PBEsol gives antifluorite rubidium monoxide a volumetric mass density of 4.152 g/cc, a ⟨dNN⟩ of 2.896 Å, a lattice parameter a of 6.687 Å and a ⟨d⟩ from the Rb site to its 4 NNs of 2.896 Å. Experimentally, Rb2O (Fm-3m) has a density of 4 g/cm³ (cubic, 298 K) and a = 6.754 Å (fluorite or antifluorite type). PW91+SOC gives rhombohedral sodium niobium nitride (NaNbN2) [R-3m] a CBM effective mass of 0.63 m_e. WC predicts that cubic ordered Al0.25In0.75N [P-43m] (remark: doubtful) has a hole conductivity effective mass (directional harmonic mean) of 0.961 m_e. GW (G0W0@PBE) predicts that aluminum antimonide (+3% biaxial strain parallel to (110)) has a computed band gap Eg of 1.40 eV. When unstrained AlSb (zincblende, F-43m) is measured, the band gap is 1.6 eV (0 K). PBEsol gives tetragonal niobium phosphide [I4_1md] a stiffness matrix element C44 of 110.3 GPa, a Poisson's ratio (Voigt–Reuss–Hill average) of 0.264, a polycrystalline longitudinal elastic wave velocity vl of 7.324 km s⁻¹, a vt (polycrystal) of 4.149 km s⁻¹ and a Debye characteristic temperature from elastic data of 550.4 K. As measured, NbP (I41md) has a C44 of 109 GPa (tetragonal non-centrosymmetric, single crystal, 77 K, ultrasound pulse-echo). SevenNet-0 (machine-learned potential) gives tetragonal ordered LiI0.5Cl0.5 [P4/mmm] (remark: doubtful: the cell and its end members may not have kept one structure) a ΔE_mix vs. Fm-3m LiCl and Fm-3m LiI of 71.24 meV per atom. EAM (force field) predicts that W7Ta [P-4m2] has a stiffness matrix element C44 of 99.91 GPa, a Poisson's ratio (Voigt–Reuss–Hill average) of 0.292, a polycrystalline longitudinal elastic wave velocity vl of 4.847 km s⁻¹, a vt (polycrystal) of 2.628 km s⁻¹ and a Debye characteristic temperature from elastic data of 340.9 K. PBE predicts that tetragonal lanthanum copper silicide (LaCu2Si2) [I4/mmm] has a DOS within ~0.2 eV of EF of 0.264 states/eV per atom. PBEsol gives trigonal ordered Mg0.5Zn0.5Se [P3m1] a minimum optical phonon frequency ω_min at the Γ point (imaginary modes negative) of 50.12 cm-1, an orientationally averaged electronic relative permittivity εr,∞ of 6.023 and a static refractive index n(0) averaged over directions of 2.454. PET-OMAD-S (machine-learned potential) predicts that defect chalcopyrite CdAl2Se4 [I-4] (remark: without LO-TO splitting) has a top zone-centre optical mode of 367 cm-1. LDA gives cubic ordered CaTe0.75S0.25 [Pm-3m] a CBM effective mass of 0.31 m_e. LDA predicts that BaCd3F8 [Pm-3m] has a CBM effective mass of 0.41 m_e.